L10 NiFe (+1.5% uniaxial strain along [001]) was studied in WC, where its DOS near EF (about ±0.2 eV) equals 0.658 states/eV per atom, its Fermi-surface average of vF equals 4.554 10⁵ m/s, its DOS spin polarization near EF equals -37.21 % and its max. atomic spin moment ms equals 2.605 μB. When unstrained NiFe (alloy, Fm-3m) is measured, the ordered moment is 2.6 μB (for Fe, neutron diffuse scattering).
A two-dimensional (2D) nanosheet of Nb1 S4 W1 was studied in GGA-PBEsol, where its DOS near EF (about ±0.2 eV) equals 0.450 states/eV per atom.
Within SCAN, As2 Mg1 Sn1 (R3m, rhombohedral) (remark: doubtful) is found to have a DOS near EF (about ±0.2 eV) of 0.049 states/eV per atom.
Within DFT-LDA, Al1 Co2 Cu1 (P-6m2, hexagonal) (on the lattice of Co2NiCu) is found to have a DOS near EF (about ±0.2 eV) of 1.187 states/eV per atom, a Fermi-surface average of vF of 2.390 10⁵ m/s, a DOS spin polarization near EF of -32.61 % and a max. atomic spin moment ms of 0.381 μB.
Within vdW-DF, bismuth (Bi) (I4_1/amd, tetragonal) is found to have a DOS near EF (about ±0.2 eV) of 0.595 states/eV per atom and a Fermi-surface average of vF of 13.16 10⁵ m/s.
Within GGA-PBEsol, Al4 Co2 Cu1 Pt1 (P1, triclinic) (+0.8% uniaxial strain along [001]) is found to have a DOS near EF (about ±0.2 eV) of 0.686 states/eV per atom, an E_strained − E_unstrained of 0.461 meV/atom and a σ (uniaxial, tension positive) of 1.474 GPa.
Ag2 Ni1 Sn1 (F-43m, cubic) was studied in WC, where its DOS near EF (about ±0.2 eV) equals 0.442 states/eV per atom and its Fermi-surface average of vF equals 7.559 10⁵ m/s.
TiSi (Cmmm) was studied in rSCAN, where its DOS near EF (about ±0.2 eV) equals 0.504 states/eV per atom.
Within GGA-PBE, MoSi (P213) (+2.4% biaxial strain in the (110) plane, other dimensions held) is found to have a DOS near EF (about ±0.2 eV) of 0.728 states/eV per atom, an E_strained − E_unstrained of 24.33 meV/atom and an average of the two in-plane principal stresses (tension taken as positive) of 10.74 GPa.
Within GGA-PBEsol, NbTi2Si6 (C222) (+1.5% uniaxial strain along [010], other dimensions held) is found to have a DOS near EF (about ±0.2 eV) of 0.313 states/eV per atom.
HfMoN2 (P-6m2) was studied in GGA-PBE, where its DOS near EF (about ±0.2 eV) equals 0.278 states/eV per atom and its Fermi-surface average of vF equals 2.327 10⁵ m/s.
C1 Hg1 Ni3 (Pm-3m, cubic) was studied in PW91, where its DOS near EF (about ±0.2 eV) equals 0.801 states/eV per atom.
Within GGA-PBE, HfTaNb2C4 (C2/m) (-2% biaxial strain in the (001) plane) is found to have a DOS near EF (about ±0.2 eV) of 0.312 states/eV per atom.
Within GGA-PBEsol, Co2 Ni1 Pt1 Si4 (Pm, monoclinic) (at 1.5 GPa) is found to have a DOS near EF (about ±0.2 eV) of 0.295 states/eV per atom.
Within LAK, Bi1 In1 Pd4 Y4 (P4/m, tetragonal) (on the lattice of Y4Pd4AlBi) is found to have a DOS near EF (about ±0.2 eV) of 0.547 states/eV per atom.
Li2NbOsO6 (R3) was studied in GGA-PBE, where its DOS near EF (about ±0.2 eV) equals 0.594 states/eV per atom.
Within GGA-PBE, Cd2 N2 Zn1 (I4/mmm, tetragonal) is found to have a DOS near EF (about ±0.2 eV) of 0.104 states/eV per atom.
Within AM05, Ag3 Ni1 (Pm-3m, cubic) (on the lattice of PtAg3) (remark: doubtful) is found to have a DOS near EF (about ±0.2 eV) of 0.531 states/eV per atom and a Fermi-surface average of vF of 4.710 10⁵ m/s.
Within PBE+D3(BJ), Ba3 Si1 (P6_3/mcm, hexagonal) is found to have a DOS near EF (about ±0.2 eV) of 1.529 states/eV per atom, a shear modulus (VRH average) of 3.94 GPa, a Young's modulus E in the Hill approximation of 10.08 GPa, an elastic tensor component C11 of 13.95 GPa, an elastic tensor component C12 of 4.78 GPa and an elastic tensor component C13 of 4.73 GPa.
Within SCAN, Be1 C1 Ge1 Te1 (I2_12_12_1, orthorhombic) (-2.4% uniaxial strain along [100]) is found to have a DOS near EF (about ±0.2 eV) of 0.107 states/eV per atom.
Cd4 Se4 Sn1 Te1 (R3m, rhombohedral) was studied in r²SCAN, where its DOS near EF (about ±0.2 eV) equals 0.130 states/eV per atom.
Within r²SCAN, C1 Pb3 (P-4m2, tetragonal) is found to have a DOS near EF (about ±0.2 eV) of 0.462 states/eV per atom and a Fermi-surface average of vF of 6.822 10⁵ m/s.
Within r²SCAN, Se2 Ta1 Te2 W1 (P-6m2, hexagonal) is found to have a DOS near EF (about ±0.2 eV) of 0.817 states/eV per atom.
Within GGA-PBEsol, ferrite (iron) is found to have a DOS near EF (about ±0.2 eV) of 0.942 states/eV per atom, a Fermi-surface average of vF of 4.125 10⁵ m/s, a DOS spin polarization near EF of 46.59 %, a shear modulus (VRH average) of 104.3 GPa, a Young's modulus E in the Hill approximation of 270.9 GPa and an elastic tensor component C11 of 322.1 GPa. In the lab, it shows a shear modulus of 82 GPa (α bcc), a Young's modulus of 210 GPa (α, 293 K) and a C11 of 237 GPa (α, bcc, single crystal, 298 K).